C7H6FNO4 (C2/c): calculated and measured properties

Volume. Calculations give 9.6 Å³/atom with r2SCAN+rVV10. Experiment gives 10.25 Å³/atom (293 K, diffraction).